DFT results

MACE-MPA-0+D3(BJ) (machine-learned potential) gives La2YScO6 (Cm, no. 8) a volume of 14.5 Å³/atom.
DFT (PBEsol) predicts that MnFeAl2F10 (C2/m, no. 12) has a volume of 12.0 Å³/atom.
MACE-MPA-0 (machine-learned potential) gives PtCu2 (Immm, no. 71) a volume of 13.3 Å³/atom.
DFT-LDA predicts that SnGe2CSi8 (C2, no. 5) has a volume of 19.1 Å³/atom.
PET-MAD-S 1.6 (machine-learned potential) predicts that HfTiV2Zn12 (I4/mmm) has a volume of 14.3 Å³/atom.
Experiment gives GaF3 (R-3c) a volume of 11.77 Å³/atom (293 K, diffraction). SevenNet-0 (machine-learned potential) predicts that GaF3 (R-3c, no. 167) has a volume of 12.5 Å³/atom.
Experimentally, BaCdSbF (P4/nmm) has a volume of 25.53 Å³/atom (200 K, diffraction). DFT (PBE) gives BaCdSbF (P4/nmm) a volume of 26.7 Å³/atom.
SevenNet-l3i5 (machine-learned potential) gives HfNbN2 (P4/mmm, no. 123) a volume of 11.3 Å³/atom.